r²SCAN+rVV10 run on Sn2S3Te (space group P3m1) (remark: without LO-TO splitting) finished: highest zone-center phonon = 332 cm-1
HSE06+D3 run on BaBi2O4 (space group R-3m) (remark: without LO-TO splitting) finished: highest zone-center phonon = 701 cm-1
DFT (r2SCAN) run on tetragonal Ta5Fe (space group P4/mmm), +1.2% biaxial strain in the (100) plane (remark: without LO-TO splitting) finished: highest zone-center phonon = 225 cm-1
MEAM (force field) run on rhombohedral PtNi3 (space group R-3m), +4.5% shear strain between [1-100] and [0001] (remark: without LO-TO splitting) finished: highest zone-center phonon = 288 cm-1
rVV10 run on Sn2P2Te5 (space group P-3m1) (remark: without LO-TO splitting) finished: highest zone-center phonon = 223 cm-1
DFT (PBEsol) run on tetragonal CaO (calcium oxide) (space group P42/mnm) (remark: without LO-TO splitting) finished: highest zone-center phonon = 487 cm-1 [measured: CaO (Fm-3m): highest zone-centre phonon 311 cm⁻¹]
DFT (r2SCAN) run on orthorhombic AgNi5 (space group Pmmm), on the lattice of AgCu5 (remark: without LO-TO splitting) finished: highest zone-center phonon = 243 cm-1
DFT (PBEsol) run on tetragonal SnCdSe2 (space group P-4m2) (remark: without LO-TO splitting) finished: highest zone-center phonon = 180 cm-1
hybrid DFT (HSE06) run on tetragonal ZrCuSi2 (space group P4/nmm) (remark: without LO-TO splitting) finished: highest zone-center phonon = 357 cm-1
DFT (r2SCAN) run on orthorhombic Ba2CuO3 (space group Immm), -1.5% biaxial strain in the (001) plane (remark: without LO-TO splitting) finished: highest zone-center phonon = 445 cm-1
PET-OMAD-S+D3(BJ) (machine-learned potential) run on rhombohedral ordered Ga0.2Al0.8N (space group R3m) (remark: without LO-TO splitting) finished: highest zone-center phonon = 838 cm-1
DFT (PBEsol) run on cubic Ca3GaO (space group Pm-3m), +0.8% biaxial strain in the (001) plane (remark: doubtful: the k-mesh, or the interpolation on it, may be too coarse; without LO-TO splitting) finished: highest zone-center phonon = 313 cm-1
HSEsol run on tetragonal W2SnP (space group P4mm) (remark: without LO-TO splitting) finished: highest zone-center phonon = 359 cm-1
DFT (r2SCAN) run on hexagonal Mn2Ge (space group P63/mmc), +3% shear strain between [0001] and [11-20] (remark: without LO-TO splitting) finished: highest zone-center phonon = 278 cm-1
MACE-MPA-0 (machine-learned potential) run on NaLiSeO4 (space group I-4) (remark: without LO-TO splitting) finished: highest zone-center phonon = 788 cm-1
DFT (PBEsol) run on InGaAl2P3As (space group Cm) (remark: without LO-TO splitting) finished: highest zone-center phonon = 417 cm-1
DFT (PBEsol) run on Au3Sn4 (space group C2/m) (remark: without LO-TO splitting) finished: highest zone-center phonon = 147 cm-1
DFT (r2SCAN) run on triclinic ordered CaZn1.5Cd0.5Se2Te (space group P1) (remark: without LO-TO splitting) finished: highest zone-center phonon = 239 cm-1
DFT (PBEsol) run on Mg2CuAlSe4 (space group I-42m) (remark: without LO-TO splitting) finished: highest zone-center phonon = 343 cm-1
PET-OMat-S (machine-learned potential) run on orthorhombic LaAlTa2O8 (space group Imm2) (remark: without LO-TO splitting) finished: highest zone-center phonon = 831 cm-1
PET-OMat-S (machine-learned potential) run on triclinic NaAgHgGeSSe3 (space group P1), +2% biaxial strain in the (010) plane (remark: without LO-TO splitting) finished: highest zone-center phonon = 334 cm-1
DFT (r2SCAN) run on monoclinic Na3AlGa2O6 (space group C2/m) (remark: without LO-TO splitting) finished: highest zone-center phonon = 598 cm-1
DFT (PBEsol) run on trigonal ordered Zn0.5Hg0.5Se (space group P3m1) (remark: without LO-TO splitting) finished: highest zone-center phonon = 222 cm-1
optB88-vdW run on monoclinic Ag2Te2Se (space group C2/m), +3.6% shear strain between [100] and [010] (remark: without LO-TO splitting) finished: highest zone-center phonon = 165 cm-1
DFT (r2SCAN) run on rhombohedral ordered Mg0.4Cd0.6S0.6Te0.4 (space group R3m), -1.6% uniaxial strain along [11-20] (remark: without LO-TO splitting) finished: highest zone-center phonon = 369 cm-1
DFT (r2SCAN) run on triclinic BaAu2SiTe3Se (space group P1), +1.6% uniaxial strain along [100], other dimensions held (remark: without LO-TO splitting) finished: highest zone-center phonon = 380 cm-1
DFT (PBEsol) run on rhombohedral BaPdLiGa (space group R3m), on the lattice of BaPdCuGa (remark: without LO-TO splitting) finished: highest zone-center phonon = 398 cm-1
DFT (r2SCAN) run on Ta5In3 (space group Cmmm) (remark: without LO-TO splitting) finished: highest zone-center phonon = 197 cm-1
BEEF-vdW run on ScOBr (space group Imma) (remark: without LO-TO splitting) finished: highest zone-center phonon = 540 cm-1
DFT (r2SCAN) run on tetragonal CaAgSbO4 (space group I-4) (remark: without LO-TO splitting) finished: highest zone-center phonon = 736 cm-1
CHGNet 0.3.0 (machine-learned potential) run on rhombohedral Ir4Cu3 (space group R3) (remark: without LO-TO splitting) finished: highest zone-center phonon = 186 cm-1
DFT (r2SCAN) run on trigonal GaAl2N3 (space group P3m1), -2% biaxial strain in the (0001) plane (remark: without LO-TO splitting) finished: highest zone-center phonon = 818 cm-1